According to r2SCANh, SnAsF [F$\bar{4}$3m, no. 216] (under 3 GPa pressure) (remark: doubtful: the run may have ended in a false, metastable or unconverged electronic or spin state) has a theoretical E$_g$ of 0.3 eV.

According to LAK, Y2LuScO6 [R3] (R3 order with 100% unlike pairs) has a theoretical E$_g$ of 5.3 eV.

At the SevenNet-0 (machine-learned potential) level, Sc$_2$InN$_3$ [P$\bar{3}$m1, no. 164] shows a mean atomic volume of 12 Å^3/atom.

At the DFT-PBEsol level, AgHgIn$_6$ [P$\bar{6}$m2, no. 187] shows a formation energy of 0.0 eV per atom.

At the SevenNet-0 (machine-learned potential) level, PbGe3SSe3 [R3m] (remark: doubtful: it relaxed to a cell whose proportions differ from the given one's by over 8%) shows a mean atomic volume of 26 Å^3/atom.

At the rigid-ion Morse (force field) level, Li$_4$ZrTiSi$_2$O$_{10}$ [P4mm, no. 99] ((001) plane strained biaxially by +1.2%) shows an energy relative to the unstrained structure of 3.067 meV per atom and an average in-plane stress (tensile positive) of 3.901 GPa.

According to PET-OMat-S (machine-learned potential), CoNi$_2$Fe$_2$ [R3m, no. 160] has an incompressibility of 164 GPa.

At the DFT-PBEsol level, ZrSi2-type hafnium disilicide shows a DOS within ~0.2 eV of E$_F$ of 0.221 states/eV per atom, a Hill-averaged shear modulus G$_H$ of 102.3 GPa, a VRH Young's modulus of 246.5 GPa, a total energy with respect to the Fddd structure of -47.32 meV per atom, a Poisson's ratio (Voigt–Reuss–Hill average) of 0.205 and a v$_L$ (polycrystal) of 5.801 km s⁻¹.

At the DFT-PBE level, C15 CaNi2 [Fd-3m] (+2.4% biaxial strain in the (001) plane, other dimensions held) shows a DOS within ~0.2 eV of E$_F$ of 0.970 states/eV per atom, an energy relative to the unstrained structure of 10.21 meV per atom and an average in-plane stress (tensile positive) of 4.432 GPa.

According to DFT-PBEsol, TaSbV2O10 [P4] (-0.8% biaxial strain in the (001) plane) has an energy relative to the unstrained structure of 0.991 meV per atom and an average in-plane stress (tensile positive) of -1.104 GPa.

At the rSCAN level, ZrVTa$_2$Ti$_2$C$_6$ [P3m1, no. 156] ((0001) plane strained biaxially by -3%) (remark: doubtful: it includes the strain energy of another functional's geometry) shows an energy relative to the unstrained structure of 53.36 meV per atom.

At the MACE-MPA-0 (machine-learned potential) level, TaW [Cmmm, no. 65] (under uniaxial strain of -4.5% in the [010] direction, other dimensions fixed) (remark: without LO-TO splitting) shows a highest phonon wavenumber at q = 0 (without LO–TO splitting) of 219 cm-1.

At the GFN1-xTB (tight binding) level, NbWMo$_2$S$_8$ [Pmm2, no. 25] ([100] axis strained uniaxially by +2.4%) shows a theoretical E$_g$ of 0.0 eV.

According to PET-OMat-S (machine-learned potential), Sn2GeTe3 [P-3m1] (+0.8% uniaxial strain along [1-100]) has an energy relative to the unstrained structure of 0.224 meV per atom and a σ$_{uniaxial}$ (tensile > 0) of 0.300 GPa.

According to DFT-PBEsol, MnCoB [Pnma, no. 62] (remark: not the ground state) has a DOS within ~0.4 eV of E$_F$ of 0.892 states/eV per atom, a spin polarization ratio near the Fermi energy of 17.23 % and a highest spin moment of any atom of 1.205 μ_B.

According to DFT-HSE06, Ga$_2$AlBN$_4$ [Cm, no. 8] has a theoretical E$_g$ of 3.1 eV.

According to RPBE, TiZrGe [Cmcm, no. 63] ((001) plane strained biaxially by -2.4%) has a D(E$_F$) of 1.267 states/eV per atom, an energy relative to the unstrained structure of 16.97 meV per atom and an average in-plane stress (tensile positive) of -6.280 GPa.

Measurements on Nb2O5 (orthorhombic, Pbam) find a band gap of 3.5 eV. At the DFT-PBEsol level, niobia [P2/m, no. 10] shows a theoretical E$_g$ (direct) of 2.531 eV.

At the DFT-PBE level, MoCo [R$\bar{3}$m, no. 166] ((0001) plane strained biaxially by -0.75%) shows a DOS within ~0.4 eV of E$_F$ of 1.113 states/eV per atom, a highest spin moment of any atom of 0.967 μ_B, an energy relative to the unstrained structure of 2.351 meV per atom and an average in-plane stress (tensile positive) of -3.989 GPa.

According to DFT-PBE, Al$_2$InAs [P6$_3$/mmc, no. 194] (under 2 GPa pressure) has a theoretical E$_g$ of 0.0 eV.

In the lab, InP (F-43m) shows a volume of 25.03 Å³/atom (diffraction). According to LAK, wurtzite indium(III) phosphide has a mean atomic volume of 27 Å^3/atom.

At the SevenNet-0 (machine-learned potential) level, Al$_2$InGaO$_6$ [P$\bar{6}$m2, no. 187] (remark: without LO-TO splitting) shows a highest phonon wavenumber at q = 0 (without LO–TO splitting) of 813 cm-1.

At the DFT-HSE06 level, a sheet of Mo2SeTe3 (remark: doubtful) shows a conduction band minimum below the vacuum level of 3.8 eV.

According to DFT-PBE, Sr2TiRuO6 [I4/m] (+3% uniaxial strain along [001], other dimensions held) has a theoretical E$_g$ of 0.0 eV.

As measured, H2FeO2 (Cmcm) has a volume of 7.45 Å³/atom (diffraction). At the LDA+U level, H$_2$FeO$_2$ [P$\bar{3}$m1, no. 164] shows a mean atomic volume of 8 Å^3/atom.

According to MACE-MPA-0 (machine-learned potential), ferroelectric LN [R3c, no. 161] (space group Cc before optimization) has a total energy with respect to the R$\bar{3}$ structure of -14.57 meV per atom.

In experiments on PbS (Fm-3m), the smallest direct gap is 0.41 eV (rocksalt, 300 K). At the GW (G0W0@PBEsol) level, B1 lead sulphide shows a theoretical E$_g$ (direct) of 0.752 eV.

At the DFT (LDA) level, Co$_2$ZrSi$_2$ [I4/mmm, no. 139] ((001) plane strained biaxially by +3%) shows a D(E$_F$) of 0.730 states/eV per atom.

At the DFT-PBE level, Ni$_2$AlSb [P4mm, no. 99] ((100) plane strained biaxially by -3%) shows a DOS within ~0.2 eV of E$_F$ of 0.406 states/eV per atom, a mean magnitude of the group velocity on the Fermi surface of 4.787 10⁵ m/s and an average in-plane stress (tensile positive) of -4.181 GPa.

According to DFT-HSE06, SiSn [Cm, no. 8] has a theoretical E$_g$ (direct) of 0.514 eV.

At the SevenNet-0+D3(BJ) (machine-learned potential) level, CdSn$_2$ZnO$_4$ [P4mm, no. 99] shows a formation energy of -1.2 eV per atom.

At the DFT-PBE level, MgZnGa$_4$O$_8$ [F$\bar{4}$3m, no. 216] (remark: doubtful: it includes the strain energy of another functional's geometry) shows a formation energy of -1.9 eV per atom.